[r2SCAN+rVV10] Nb2S9 (P-1): dE_g/dP = -102 meV/GPa, calculated slope of E_g versus the natural logarithm of volume = 1.74 eV, calculated direct band gap deformation potential ∂E_g,dir/∂ln V = 1.47 eV, bulk modulus = 17.1 GPa
[r2SCAN+U] Sr3Fe2IrO9 (P-3m1): dE_g/dP = -7.6 meV/GPa, calculated slope of E_g versus the natural logarithm of volume = 1.20 eV, calculated direct band gap deformation potential ∂E_g,dir/∂ln V = 0.93 eV, volume dependence of the magnetic moment, ∂ln m/∂ln V = 0.05, bulk modulus = 157 GPa
[DFT-r2SCAN] tin(IV) pyrophosphate (P-1): dE_g/dP = 101 meV/GPa, calculated slope of E_g versus the natural logarithm of volume = -4.22 eV, bulk modulus = 41.9 GPa
[r2SCAN+rVV10] altaite (lead telluride): dE_g/dP = -48.4 meV/GPa, calculated slope of E_g versus the natural logarithm of volume = 2.17 eV, calculated direct band gap deformation potential ∂E_g,dir/∂ln V = 2.17 eV, bulk modulus = 44.9 GPa [experiment: pressure slope of the gap = -70 meV/GPa, bulk modulus = 39.8 GPa]
[r2SCAN+rVV10] Ce2K2S5 (Cmce): dE_g/dP = -0.5 meV/GPa, calculated slope of E_g versus the natural logarithm of volume = 0.02 eV, calculated direct band gap deformation potential ∂E_g,dir/∂ln V = -0.01 eV, bulk modulus = 45.5 GPa
[r2SCAN+rVV10] Sr2P3 (P21/c): dE_g/dP = 2.9 meV/GPa, calculated slope of E_g versus the natural logarithm of volume = -0.14 eV, calculated direct band gap deformation potential ∂E_g,dir/∂ln V = -0.06 eV, bulk modulus = 46.8 GPa
[r2SCAN+rVV10] TaCuK2Se4 (Fddd): dE_g/dP = -10.5 meV/GPa, calculated slope of E_g versus the natural logarithm of volume = 0.23 eV, calculated direct band gap deformation potential ∂E_g,dir/∂ln V = 0.01 eV, bulk modulus = 21.5 GPa
[r2SCAN+rVV10] C6H10INO2 (P-1): dE_g/dP = -16.3 meV/GPa, calculated slope of E_g versus the natural logarithm of volume = 0.19 eV, calculated direct band gap deformation potential ∂E_g,dir/∂ln V = 0.21 eV, bulk modulus = 11.6 GPa
[DFT-r2SCAN] Zn2GeSe4 (I-4): dE_g/dP = 48.3 meV/GPa, calculated slope of E_g versus the natural logarithm of volume = -2.14 eV, calculated direct band gap deformation potential ∂E_g,dir/∂ln V = -2.14 eV, bulk modulus = 44.4 GPa
[r2SCAN+rVV10] C6H5Cl3Se (P-1): dE_g/dP = -115 meV/GPa, calculated slope of E_g versus the natural logarithm of volume = 1.47 eV, calculated direct band gap deformation potential ∂E_g,dir/∂ln V = 1.40 eV, bulk modulus = 12.8 GPa
[DFT-r2SCAN] Ba2GeSi3O10 (P21): dE_g/dP = 53.6 meV/GPa, calculated slope of E_g versus the natural logarithm of volume = -2.88 eV, calculated direct band gap deformation potential ∂E_g,dir/∂ln V = -2.50 eV, bulk modulus = 53.7 GPa
[r2SCAN+U] MgMn5O8 (I-4m2): dE_g/dP = -16.0 meV/GPa, calculated slope of E_g versus the natural logarithm of volume = 2.24 eV, calculated direct band gap deformation potential ∂E_g,dir/∂ln V = 2.15 eV, volume dependence of the magnetic moment, ∂ln m/∂ln V = 0.19, bulk modulus = 140 GPa